{"formula": "Ga2CS", "sg": "P3m1", "case": "Si substituting for Ga (3-fold site), under +2% of biaxial strain in the (0001) plane (on the ordered crystal's own axes), 1 in 18", "xc": "GGA-PBE", "calculated widest DOS gap near the Fermi level EF [eV]": 0.985, "calculated E_LUMO − E_HOMO [eV]": 0.000}
{"formula": "CdMg3S3Te", "sg": "P3m1", "case": "neutral Te vacancy, 32-atom cell", "xc": "mBJ", "calculated widest DOS gap near the Fermi level EF [eV]": 1.694, "calculated E_LUMO − E_HOMO [eV]": 1.694}
{"formula": "BiSbSeTe2", "sg": "P-1, #2", "case": "selenium-site phosphorus, on 1 of 6 sublattice sites", "xc": "GGA-PBE", "calculated widest DOS gap near the Fermi level EF [eV]": 0.361, "calculated E_LUMO − E_HOMO [eV]": 0.000}
{"formula": "YScInN3", "sg": "P3m1, #156", "case": "neutral vacancy on the nitrogen sublattice (site 4 of 6), 36-site supercell", "xc": "GGA-PBEsol", "calculated widest DOS gap near the Fermi level EF [eV]": 0.914, "calculated E_LUMO − E_HOMO [eV]": 0.000}
{"formula": "LaAlO3", "sg": "I4/mcm", "case": "neutral F interstitial, 40-atom cell", "xc": "GGA-PBE", "calculated widest DOS gap near the Fermi level EF [eV]": 2.228, "calculated E_LUMO − E_HOMO [eV]": 1.242, "measured": "undoped LaAlO3 (amorphous): band gap 5.6 eV"}
{"formula": "ordered In0.5Ga0.25Al0.25N", "sg": "Cm, #8", "xc": "GGA-PBEsol", "calculated widest DOS gap near the Fermi level EF [eV]": 0.727, "calculated E_LUMO − E_HOMO [eV]": 0.727}
{"formula": "ordered Hf0.5Zr0.5S2", "sg": "P-3m1, #164", "case": "neutral vacancy on the sulfur sublattice (next to 3 Hf), 24-site supercell", "xc": "PBE+D3(BJ)", "remark": "doubtful: the moment doesn't fit the electron count, so bands are partly filled on this k-mesh", "calculated widest DOS gap near the Fermi level EF [eV]": 0.380, "calculated E_LUMO − E_HOMO [eV]": 0.000}
{"formula": "rutile TiO2", "case": "neutral vacancy on the oxygen sublattice, 24-site supercell", "xc": "DFT-LDA", "calculated widest DOS gap near the Fermi level EF [eV]": 2.213, "calculated E_LUMO − E_HOMO [eV]": 0.000, "measured": "undoped TiO2 (rutile, P42/mnm): band gap 3.0 eV (direct)"}
{"formula": "Al3GaN4", "sg": "Pm-3m", "case": "C substituting for N (next to 6 Al), 1 in 16", "xc": "GGA-PBEsol", "calculated widest DOS gap near the Fermi level EF [eV]": 1.474, "calculated E_LUMO − E_HOMO [eV]": 0.000, "measured": "Al3GaN4 (alloy, P63mc): band gap 5.2 eV (film, doped, 295 K, photoluminescence)"}
{"formula": "ordered Mg0.5Zn0.5O", "sg": "P3m1, #156", "xc": "HSE06 hybrid DFT", "calculated widest DOS gap near the Fermi level EF [eV]": 3.236, "calculated E_LUMO − E_HOMO [eV]": 3.236, "measured": "Mg0.5Zn0.5O (alloy): band gap 4.5 eV (film, metastable solid solution)"}
{"formula": "KNaH2", "sg": "P4/mmm", "xc": "revPBE", "calculated widest DOS gap near the Fermi level EF [eV]": 2.696, "calculated E_LUMO − E_HOMO [eV]": 2.696}
{"formula": "TiSi5C6", "sg": "P3m1", "case": "neutral Si-on-C antisite (site 4 of 6), 48-atom cell", "xc": "HSEsol", "calculated widest DOS gap near the Fermi level EF [eV]": 0.356, "calculated E_LUMO − E_HOMO [eV]": 0.356}
{"formula": "2H-SiC", "case": "neutral silicon on the carbon site, biaxial ε∥ = +1.5% on (0001), 36 atoms/cell", "xc": "GGA-PBE", "calculated widest DOS gap near the Fermi level EF [eV]": 1.823, "calculated E_LUMO − E_HOMO [eV]": 1.823, "measured": "undoped SiC (2H, P63mc): band gap 3.2 eV"}
{"formula": "YAlO3", "sg": "Imma", "xc": "GGA-PBEsol", "calculated widest DOS gap near the Fermi level EF [eV]": 4.340, "calculated E_LUMO − E_HOMO [eV]": 4.340}
{"formula": "Mg3CdZn2O6", "sg": "P1, #1", "xc": "HSE06@PBE", "calculated widest DOS gap near the Fermi level EF [eV]": 3.159, "calculated E_LUMO − E_HOMO [eV]": 3.159}
{"formula": "GaAlO3", "sg": "Cm, #8", "case": "aluminum-site titanium (6-fold site), on 1 of 6 sublattice sites", "xc": "GGA-PBEsol", "calculated widest DOS gap near the Fermi level EF [eV]": 3.107, "calculated E_LUMO − E_HOMO [eV]": 0.000, "measured": "GaAlO3 (alloy, R-3c): band gap 6.45 eV (film, XPS energy-loss onset)"}